Simulation summary

Calculations on MoWS2Se2 (P-6m2, no. 187) (+1.5% (0001) biaxial strain) with GW (G0W0 from PBE) (remark: doubtful) yield a calculated energy gap of 1.02 eV. In the lab, MoWS2Se2 (alloy, P63/mmc) shows an optical gap of 1.74 eV (nanostructure, UV-Vis absorbance). With HSE06@PBE, we obtain for Ge4SSe3 (Pm, no. 6) (+1% (001) biaxial strain) a calculated energy gap of 1.54 eV. Measurements on GeS0.25Se0.75 (alloy, Pnma) find a band gap of 1.27 eV (nanostructure, diffuse reflectance). Calculations on a sheet of Bi2Al2As3I3 with hybrid DFT (HSE06) yield a calculated energy gap of 1.42 eV. With LAK, we obtain for the scandium gallium yttrium nitride Sc2GaY2N5 (I4/mmm, no. 139) a calculated energy gap of 0.91 eV. Calculations on the copper indium tungsten oxide CuInW2O8 (P2, no. 3) with PBE+U yield a calculated energy gap of 0.95 eV. With DFT (PBE), we obtain for the hafnium molybdenum oxide HfMoO5 (C2, no. 5) (under an applied pressure of 2 GPa) a calculated energy gap of 1.86 eV. With PBE0@PBE, we obtain for andalusite (Al2SiO5) a calculated energy gap of 7.61 eV. As measured, it has a band gap of 9.2 eV (andalusite, 300 K, normal-incidence specular reflectance). Calculations on Al2GaP3 (P3m1) with DFT (PBE) yield a calculated energy gap of 1.61 eV. Calculations on the nickel magnesium germanide Ni4MgGe (P-6m2, no. 187) with DFT (PBEsol) yield a calculated energy gap of 0.00 eV. With revPBE+D3(BJ), we obtain for the silver copper aluminum oxide AgCu2Al3O6 (C2/m, no. 12) (-1.5% biaxial strain parallel to (001), zero out-of-plane strain) a calculated energy gap of 1.79 eV. With DFT (PBEsol), we obtain for CuAu-I-type Ga2AsSb (same cell size and shape as Al2AsSb) a calculated energy gap of 0.00 eV. In experiments on unstrained GaAs0.5Sb0.5 (alloy, F-43m), the band gap is 0.81 eV. With DFT (PBE), we obtain for Na6Cl5I (Cmmm) (+1% biaxial strain in the (001) plane) a calculated energy gap of 4.68 eV. With GW (G0W0 from PBE), we obtain for SiGe (P-6m2, no. 187) (-1.5% biaxial strain parallel to (10-10), zero out-of-plane strain) a calculated energy gap of 0.70 eV. Experiment gives Si0.5Ge0.5 (alloy, amorphous) an optical gap of 1.45 eV (film, hydrogenated a-Si,Ge:H, about 50 at.% Ge, glow discharge, Tauc plot). With rSCAN, we obtain for Hf2ZrSiSe8 (Amm2, no. 38) (under an applied pressure of 0.5 GPa) (remark: doubtful: so small a gap may close between the k-points) a calculated energy gap of 0.07 eV. With GW (G0W0 from PBE), we obtain for fluorite CdF2 (Fm-3m) a calculated energy gap of 5.30 eV. When it is measured, the band gap is 8.0 eV (approximate). With GW (G0W0 from PBE), we obtain for zinc blende indium(III) phosphide (+3% biaxial strain parallel to (001), zero out-of-plane strain) a calculated energy gap of 0.73 eV. Experiment gives unstrained InP (F-43m) a band gap of 1.41 eV (direct).